Simulation summary

| Compound | Symmetry | Theory | Volume [A^3/atom] | measured |
|---|---|---|---|---|
| copper monosulfide | #164 | r2SCAN+rVV10 | 16.6 | CuS (P63/mmc): volume 17.01 Å³/atom (diffraction) |
| Re2TcO6 | #162 | r2SCAN+U | 10.6 | - |
| AlCr2TiN4 | #166 | DFT-r2SCAN | 8.9 | - |
| LuVBi2 | #156 | r2SCAN+rVV10 | 26.8 | - |
| YCu5O4 | #13 | r2SCAN+rVV10 | 13.4 | - |
| La4Y2O9 | #12 | r2SCANh | 15.9 | - |
| ZrNb3Fe8 | #115 | DFT-PBEsol | 12.7 | - |
| Pt2NiGa | #139 | DFT-r2SCAN | 13.8 | - |